Within PET-MAD-S 1.6 (machine-learned potential), elemental sulfur in C2/m is found to have a volume per atom of 19.8 Å^3/atom. Experiment gives S (Fddd) a volume of 25.76 Å³/atom (298 K, diffraction).
Within PET-OMat-S (machine-learned potential), GdLaPt4 in F-43m is found to have a volume per atom of 19.8 Å^3/atom.